WMoO6 (P4/nmm) | HSE06@PBE | theoretical VBM–CBM gap 1.81 eV
cubic BaZrO3 (Pm-3m), +1.6% biaxial strain in the (110) plane | GW (G0W0@PBE) | theoretical VBM–CBM gap 4.31 eV [observed: unstrained BaZrO3 (cubic perovskite, Pm-3m): band gap 5.3 eV]
Pb5C3Ge2 (P3m1) | PBEsol | theoretical VBM–CBM gap 0.00 eV
Pb2V2O7 (lead pyrovanadate) (Fd-3m) | PBEsol | theoretical VBM–CBM gap 0.15 eV
InF2, nanosheet | HSEsol | theoretical VBM–CBM gap 0.00 eV
Ti2VWMn4 (R-3m) | PBEsol | theoretical VBM–CBM gap 0.00 eV
CdSn2O3 (C2/m), uniaxial [010] strain of -1.2% | r2SCAN+D3(BJ)-ATM | theoretical VBM–CBM gap 1.44 eV
Ta2V3CN4 (Amm2) | PBEsol | theoretical VBM–CBM gap 0.00 eV
BeCl2 (beryllium chloride) (P-3m1), uniaxial [1-100] strain of -0.8% | GW (G0W0@PBE) | theoretical VBM–CBM gap 7.98 eV
InS (indium monosulfide) (Fm-3m), in the InSe lattice | PBE | theoretical VBM–CBM gap 0.00 eV [observed: unstrained InS (orthorhombic, Pnnm): band gap 2.07 eV (4.2 K)]
Cd5HgSe5Te (P3m1) | HSE06 | theoretical VBM–CBM gap 0.60 eV
SnZnO2 (C2/m) | LDA | theoretical VBM–CBM gap 0.28 eV
wurtzite ZnSe (P63mc), +3% biaxial strain in the (0001) plane, other dimensions held | HSE06@PBE | theoretical VBM–CBM gap 2.13 eV [observed: unstrained ZnSe (wurtzite, P63mc): band gap 2.8 eV]
InAlAsSb (Pmm2), -0.75% biaxial strain in the (100) plane | GW (G0W0@PBE) | theoretical VBM–CBM gap 0.54 eV
InGaP2 (P3m1), under biaxial strain of +4.5% in the (0001) plane, other dimensions fixed | vdW-DF | theoretical VBM–CBM gap 0.00 eV [observed: unstrained Ga0.5In0.5P (alloy, F-43m): band gap 1.9 eV (298 K, direct, random alloy (disordered Ga/In))]
HfZr3Se8 (Pmm2) | PBE | theoretical VBM–CBM gap 0.34 eV
Al2TeSe (P-6m2) | rev-vdW-DF2 | theoretical VBM–CBM gap 0.83 eV
GaB3SbAs3 (Ima2) | r²SCAN | theoretical VBM–CBM gap 0.46 eV
GeHfO4 (Cmmm) | MS2 | theoretical VBM–CBM gap 1.93 eV
CdSb4 (P2_1/c) | PBE | theoretical VBM–CBM gap 0.00 eV
CaNbO2S (P4/mmm), in the SrNbO2S lattice | LDA | theoretical VBM–CBM gap 0.00 eV
wurtzite indium phosphide, under biaxial strain of +1% in the (0001) plane | HSE03 | theoretical VBM–CBM gap 1.35 eV [observed: InP (P63mc): band gap 1.42 eV (nanostructure, 300 K, photoluminescence)]
AlYO3 (P3m1), under biaxial strain of +1% in the (0001) plane | GW (G0W0@PBE) | theoretical VBM–CBM gap 4.39 eV
AlN (Fm-3m) | GW (G0W0@PBE) | theoretical VBM–CBM gap 6.03 eV [observed: AlN (hexagonal, P63mc): band gap 6.28 eV (0 K)]
Cd2HgTe3 (I-4m2) | PW91 | theoretical VBM–CBM gap 0.18 eV
Ce3ZrO8 (P4/mmm), initialized in the P4/mmm phase | PBE | theoretical VBM–CBM gap 1.99 eV
Sb3InO4Se2 (Amm2), 4 GPa | PBE | theoretical VBM–CBM gap 0.00 eV
B8N6PAs (Pmm2) | PBE+D3(BJ) (remark: doubtful: the gap is so narrow that the bands may be crossed or inverted) | theoretical VBM–CBM gap 0.02 eV
LaGaBi2O6 (R3) | HSE06 | theoretical VBM–CBM gap 3.59 eV
WMo3O12 (Pm), +2.4% biaxial strain in the (001) plane | B3LYP | theoretical VBM–CBM gap 3.36 eV
rhombohedral BTO | LDA (VWN) | theoretical VBM–CBM gap 2.47 eV [observed: BaTiO3 (P4mm): band gap 3.55 eV (polycrystal, optical band gap)]
beta-silicon carbide | PBE0 | theoretical VBM–CBM gap 2.97 eV [observed: band gap 2.36 eV (3C, approximate)]